Computed values

NiMnP<sub>2</sub>O<sub>7</sub> in #5; r2SCAN+U; maximum magnetic moment on an individual atom: 4.24 Bohr magnetons; saturation magnetisation μ_0M_s: 0.00 T; min(E<sub>non</sub>-FM) − E<sub>FM</sub>: -3 meV per magnetic atom
ilmenite-type MnSnO3 in R-3; r2SCAN+rVV10; magnetic moment per atom: 0.00 Bohr magnetons per atom
MnTcO3 in P-1, double counting: following, kelvin: 600; PBEsol+DMFT at 600 K; share of the density of states projected onto magnetic ions at the poorer edge of that gap: 69 %
Co<sub>2</sub>FeS<sub>6</sub> in #58; PBE; calculated density: 4.80 g/cm3; energy above the lowest-energy combination of other phases: 24 meV per atom; crystal binding energy relative to isolated atoms: 4.11 eV per atom; Fermi-level density of states: 0.35 per eV per atom
Na<sub>2</sub>CaTiO<sub>4</sub> in #31; r2SCAN+U; theoretical E<sub>g</sub> (direct): 4.65 eV
MnPb<sub>8</sub>O in #156; r2SCAN; E<sub>f</sub>: -0.31 eV per atom
Li<sub>2</sub>P<sub>2</sub>S<sub>6</sub> in #12; DD-RSH-CAM; theoretical difference between the lowest direct and fundamental band gaps (E<sub>dir</sub> − E<sub>g</sub>) in DD-RSH-CAM: 0.38 eV
Ca6GaN5 in P63/mcm; r2SCANh; theoretical band gap: 1.62 eV
BaSiH<sub>2</sub> in #62; PBEsol; calculated density: 4.06 g/cm3; Fermi-level density of states: 0.11 per eV per atom
Hf<sub>3</sub>GeB<sub>4</sub> in #187; PBE; E<sub>f</sub>: -0.88 eV per atom
BaIn<sub>2</sub>P<sub>2</sub> in #194; r2SCAN; V/N: 28.1 Å^3/atom [observed: BaIn2P2 (P21/m): volume 26.92 Å³/atom (90 K, diffraction)]
Fr<sub>2</sub>Cu<sub>3</sub>O<sub>4</sub> in #166; r2SCAN; V/N: 19.9 Å^3/atom
GdTaN<sub>2</sub> in #194; PBE; maximum magnetic moment on an individual atom: 6.76 Bohr magnetons; saturation magnetisation μ_0M_s: 0.00 T; modulus of the electron spin polarization P(E<sub>F</sub>): 0.0 %; min(E<sub>non</sub>-FM) − E<sub>FM</sub>: -3 meV per magnetic atom
LiBC3 in Fmmm; r2SCAN; V/N: 8.6 Å^3/atom
NaCuNiF<sub>6</sub> in #146; r2SCAN+U; E<sub>f</sub>: -2.21 eV per atom
Cs<sub>4</sub>Ti<sub>2</sub>Si<sub>2</sub>S<sub>11</sub> in #1, nonmagnetic calculation; r2SCAN+rVV10; E<sub>f</sub>: -1.31 eV per atom
beta-silver cadmium iodide in #121; HSEsol; V/N: 37.3 Å^3/atom
KNb<sub>2</sub>O<sub>4</sub> in #25, species: O2; r2SCAN+rVV10; energy released on O<sub>2</sub> uptake: 8.17 eV per molecule; first-step gravimetric O<sub>2</sub> capacity: 3.2 %
KBaCaTaO<sub>5</sub> in #129; PBE; calculated density: 5.40 g/cm3; energy above the lowest-energy combination of other phases: 175 meV per atom; crystal binding energy relative to isolated atoms: 5.76 eV per atom
Zr<sub>5</sub>ZnSb<sub>3</sub> in #193; r2SCAN; V/N: 21.0 Å^3/atom
Na<sub>4</sub>Ba<sub>2</sub>O(PO<sub>4</sub>)<sub>2</sub> in #139; HSE06; theoretical band gap: 4.82 eV
KRuO3 in R-3c; r2SCAN+rVV10; theoretical E<sub>g</sub> (direct): 0.91 eV
LuBiSe<sub>3</sub> in #36; HSE06; theoretical band gap: 2.19 eV
Hf<sub>2</sub>GeO<sub>6</sub> in #13; r2SCAN; magnetic moment per atom: 0.00 Bohr magnetons per atom